compound, space group, system, theory, bulk modulus B [GPa], observed
Al1 B2 P1 Sb2, I-4m2, -, PET-OMat-S (machine-learned potential), 85, -
Sn7Si, P-43m, -, PET-OMAD-S (machine-learned potential), 44, -
Ba1 Ge1 H1 Sc1, P-6m2, -, PET-MAD-S 1.6 (machine-learned potential), 49, -
Cd2HgS3, P3m1, -, DFT-PBEsol, 61, -
F4 Pb1 Sr1, P4/mmm, -, DFT-PBEsol, 75, -
C1 Cd1 S3, R-3c, -, DFT-PBEsol, 54, -
Ag1 Y1, Pm-3m, -, DFT-PBEsol, 76, "bulk modulus 70.1 GPa (single crystal, from measured single-crystal elastic constants)"
Ga1 Hf1 Pd2, Fm-3m, -, PET-OMAD-S (machine-learned potential), 158, -
fcc hafnium, -, -, DFT-PBEsol, 108, "Hf (hcp, P63/mmc): bulk modulus 109 GPa (polycrystal, 298 K)"
ordered Ga0.5Al0.5N, I-42d, -, DFT-PBEsol, 195, -
indium(I) iodide, Cmcm, -, DFT-PBEsol, 21, -
Co2 Nb1 Ru1, P4/mmm, -, SevenNet-l3i5 (machine-learned potential), 214, -
B2 NiAl, Pm-3m, -, DFT-PBEsol, 173, bulk modulus 158 GPa
magnesium germanium nitride, R-3m, (0001) in-plane biaxial strain of +1.5%, DFT-PBEsol, 176, -
As2 C1 Ca1, R-3m, -, PET-OMat-S (machine-learned potential), 26, -
Pd1 Pt3, Pm-3m, -, DFT-PBEsol, 270, -